Formula & Symmetry & System & Functional & Remark & Result & lab value \\
\hline
Pt$_{3}$AuPd$_{2}$Cu$_{6}$ & I4mm, #107 & (100) in-plane biaxial strain of +3%, no out-of-plane cell relaxation & PET-OMat-S (machine-learned potential) & - & strain energy per atom 25.44 meV atom⁻¹; ⟨σ$_{∥}$⟩ (tension positive) 9.029 GPa & - \\
MnPdP & P$\bar{6}$2m, #189 & ferromagnetic alignment & HSE12s & - & net magnetization 1.36 μB/atom & - \\
C$_{7}$H$_{8}$Se & P2$_{1}$, #4 & - & r²SCAN+rVV10 & - & calculated electronic band gap 3.29 eV & - \\
Ir$_{2}$PbGa$_{2}$ & P6$_{3}$/mmc, #194 & - & MACE-MPA-0 (machine-learned potential) & - & K$_{0}$ 111 GPa & - \\
NiMo & Pm-3m & - & PBEsol & without LO-TO splitting & ω$_{max}$(Γ) 62 cm-1 & - \\
Ge$_{2}$Sn$_{4}$Se$_{5}$Te & P3m1, #156 & - & r2SCAN & - & calculated direct band gap 0.389 eV & - \\
MgHg$_{5}$S$_{6}$ & R32, #155 & - & SevenNet-l3i5 (machine-learned potential) & - & cell volume per atom 26.2 Å3/atom & - \\
Bi$_{5}$SiS$_{4}$ & I4/m, #87 & - & PBEsol & - & cell volume per atom 25.1 Å3/atom & - \\
IrBiSe & P2$_{1}$3, #198 & [111] axis strained uniaxially by -0.8% & PBEsol & - & calculated electronic band gap 0.51 eV & - \\
CuCo$_{2}$CrO$_{4}$ & C2/m, #12 & (001) in-plane biaxial strain of +2.4%, no out-of-plane cell relaxation & r2SCAN & doubtful: the run may have ended in a false, metastable or unconverged electronic or spin state & net magnetization 0.99 μB/atom & - \\
VMo2NbO8 & P2/m & +1% biaxial strain in the (100) plane & PBEsol & - & cell volume per atom 10.8 Å3/atom & - \\
Ni$_{7}$GaAs$_{2}$ & I4/mmm, #139 & - & PBEsol & - & cell volume per atom 12.2 Å3/atom & - \\
Ba$_{4}$SbAsBr$_{2}$ & I$\bar{4}$m2, #119 & - & LDA & - & cell volume per atom 37.2 Å3/atom & - \\
Mg$_{3}$BN$_{3}$ & P4/mmm, #123 & under biaxial strain of +0.75% in the (100) plane & PET-MAD-S 1.6 (machine-learned potential) & - & cell volume per atom 10.8 Å3/atom & unstrained Mg3BN3 (P63/mmc): volume 12.46 Å³/atom (diffraction) \\
Ca$_{2}$SnO$_{4}$ & Pbam, #55 & - & sX-LDA & - & calculated direct band gap 4.303 eV & band gap 5.05 eV \\
GaSb2Se & C2/m & started as C2/m & SevenNet-l3i5 (machine-learned potential) & - & heat of formation -0.22 eV per atom & - \\
MnFe$_{5}$Ni$_{2}$ & Pmmm, #47 & - & MACE-MPA-0 (machine-learned potential) & - & K$_{0}$ 161 GPa & - \\
Mg4Pt2PdIn & R-3m & on the lattice of Mg4Pt2PdAg & PET-OMat-S (machine-learned potential) & - & K$_{0}$ 110 GPa & - \\
AgC$_{4}$N$_{3}$ & Ima2, #46 & under biaxial strain of +0.8% in the (010) plane & rev-vdW-DF2 & - & cell volume per atom 15.3 Å3/atom & - \\
ZrPtPb & F$\bar{4}$3m, #216 & - & PBEsol & - & directionally averaged hole effective mass (harmonic mean) 0.341 m_e; polycrystalline shear modulus in the Voigt-Reuss-Hill approximation 57.88 GPa; Hill Young's modulus E$_{H}$ 152.1 GPa; elastic stiffness constant C$_{11}$ 203.7 GPa; elastic stiffness constant C$_{12}$ 101.9 GPa; elastic stiffness constant C$_{44}$ 63.03 GPa & - \\
TaVO5 & P-1 & - & PET-OMAD-S (machine-learned potential) & - & cell volume per atom 11.0 Å3/atom & TaVO5 (Pnma): volume 16.19 Å³/atom (diffraction) \\
TiNbSb & I4mm, #107 & - & PBEsol & - & elastic stiffness constant C$_{13}$ 92.44 GPa; elastic stiffness constant C$_{33}$ 308.1 GPa; elastic stiffness constant C$_{44}$ 80.95 GPa; polycrystalline Poisson's ratio ν (Hill average) 0.269; v$_{L}$ (polycrystal) 5.696 km/s; polycrystalline transverse sound velocity 3.204 km/s & - \\
BaCuSi & P6$_{3}$/mmc, #194 & - & MACE-MPA-0 (machine-learned potential) & - & K$_{0}$ 42 GPa & - \\
LiLa2RuO6 & C2/m & -1.2% biaxial strain in the (001) plane & r2SCAN & - & calculated electronic band gap 0.92 eV & - \\
Co$_{2}$C & Pbcn, #60 & with the lattice vectors of Co$_{2}$N & r2SCAN & - & average nearest-neighbour interatomic distance 1.871 Å; ⟨d$_{NN}$⟩ (C site, 6-fold coordination) 1.885 Å & - \\
CeCuPb & P6$_{3}$/mmc, #194 & - & PBEsol & - & electronic density of states near the Fermi level (within about 0.2 eV) 2.752 states/eV per atom; spin polarization around the Fermi energy 83.84 %; largest local spin magnetic moment μ$_{spin}$ 0.774 Bohr magnetons & - \\
CaIn$_{2}$O$_{4}$ & I4/mmm, #139 & - & DSH & - & calculated electronic band gap 2.68 eV & CaIn2O4 (orthorhombic, Pnma): band gap 3.88 eV (powder, diffuse reflectance) \\
Al6IrNiTi4 & Imm2 & - & MACE-MPA-0 (machine-learned potential) & - & polycrystalline shear modulus in the Voigt-Reuss-Hill approximation 67.97 GPa; Hill Young's modulus E$_{H}$ 175.7 GPa; polycrystalline Poisson's ratio ν (Hill average) 0.292; v$_{L}$ (polycrystal) 6.458 km/s; polycrystalline transverse sound velocity 3.499 km/s; elastic Debye temperature θ$_{D}$ 470.7 K & - \\
Zr$_{5}$S$_{4}$ & I4/m, #87 & under biaxial strain of -0.75% in the (001) plane & r2SCAN & - & electronic density of states near the Fermi level (within about 0.2 eV) 0.668 states/eV per atom; strain energy per atom 1.183 meV atom⁻¹; ⟨σ$_{∥}$⟩ (tension positive) -1.251 GPa & - \\
Zr$_{3}$AlC & Pm$\bar{3}$m, #221 & under biaxial strain of -1% in the (001) plane & r2SCAN & - & cell volume per atom 18.2 Å3/atom & - \\
InCrO2 & C2/m & -0.75% biaxial strain in the (010) plane & r2SCAN & - & maximum first-shell bond length around indium 2.235 Å; strain perpendicular to the (010) plane 0.416 % & - \\
La$_{6}$Co$_{2}$Pd & P$\bar{3}$1c, #163 & - & r2SCAN & - & calculated electronic band gap 0.00 eV & - \\